MgHg$_{3}$CdTe$_{5}$ [R3m]
functional: DFT (LDA)
calculated bandgap energy: 0.00 eV

ZnAl2Se4 [R-3m], +3% biaxial strain in the (0001) plane, other dimensions held
functional: HSE06+D3
calculated bandgap energy: 1.67 eV
lab value: unstrained ZnAl2Se4 (phase not stated): band gap 3.68 eV (single crystal, 10 K, direct, A exciton series limit, E||c, excitonic reflection spectra)

alpha-gallium oxide [R-3c]
functional: hybrid DFT (HSE06)
calculated bandgap energy: 4.61 eV
lab value: band gap 5.1 eV (α, corundum)

ZnCd$_{6}$MgS$_{8}$ [P-42m], at 2 GPa
functional: WC
calculated bandgap energy: 1.35 eV

Cu$_{4}$Ni$_{3}$Ru [Cmm2]
functional: DFT (r2SCAN)
calculated bandgap energy: 0.00 eV

In$_{4}$RhIr [P4/mmm]
functional: PBEsol+DMFT
calculated bandgap energy: 0.00 eV

HgNi$_{2}$Sc$_{3}$ [P4/mmm]
functional: HSE12s
calculated bandgap energy: 0.00 eV

Al$_{2}$SSe$_{2}$ [I4$_{1}$md]
functional: MGGAC
calculated bandgap energy: 3.75 eV

palladium diselenide (PdSe$_{2}$) [Pnnm]
functional: HSE12
calculated bandgap energy: 0.00 eV
lab value: PdSe2 (layered pentagonal, Pbca): band gap 0.5 eV (optical transmission and reflection)

ZrHfSiSe$_{6}$ [P3m1]
functional: hybrid DFT (HSE06)
calculated bandgap energy: 0.00 eV

Zr$_{2}$HfS$_{5}$Te [P1], -1% biaxial strain in the (001) plane
functional: LC-ωPBE
calculated bandgap energy: 5.72 eV

HfZrGa2 [C2], -4.5% biaxial strain in the (100) plane, other dimensions held
functional: DFT (r2SCAN)
calculated bandgap energy: 0.00 eV

C$_{6}$H$_{6}$BIO$_{2}$ [P-1]
functional: MS1
calculated bandgap energy: 3.77 eV

NiLaSb [P6$_{3}$/mmc]
functional: hybrid DFT (HSE06)
calculated bandgap energy: 0.00 eV

Sn$_{4}$CdZnO$_{6}$ [Pm], at 2.5 GPa
functional: mBJ
calculated bandgap energy: 0.80 eV

β-molybdenum disilicide [P6$_{2}$22]
functional: SOGGA11
remark: doubtful: the gap is so narrow that the bands may be crossed or inverted
calculated bandgap energy: 0.08 eV

ZrHfSi$_{2}$ [P4/mmm]
functional: DFT (LDA)
calculated bandgap energy: 0.00 eV

C$_{4}$Br$_{2}$F$_{6}$Te [C2/c], at 3 GPa
functional: HSE06+D3
calculated bandgap energy: 3.38 eV

Zn$_{5}$MgS$_{4}$Se$_{2}$ [P3m1], at 3 GPa
functional: GW (G0W0@HSE06)
calculated bandgap energy: 3.45 eV

CuLiNaF$_{6}$ [P-31m]
functional: N12
calculated bandgap energy: 0.00 eV

Ni$_{3}$Pd$_{3}$GeSi$_{5}$ [P4mm], -1.2% uniaxial strain along [110]
functional: hybrid DFT (HSE06)
calculated bandgap energy: 0.00 eV

TaMoTiO$_{6}$ [P-31c], +3% uniaxial strain along [11-20], other dimensions held
functional: hybrid DFT (HSE06)
calculated bandgap energy: 1.74 eV

IrCoNi2Al4 [Pmm2]
functional: hybrid DFT (HSE06)
calculated bandgap energy: 0.00 eV

MnFe$_{5}$GeGa [Amm2], +1.5% uniaxial strain along [010]
functional: hybrid DFT (HSE06)
calculated bandgap energy: 0.00 eV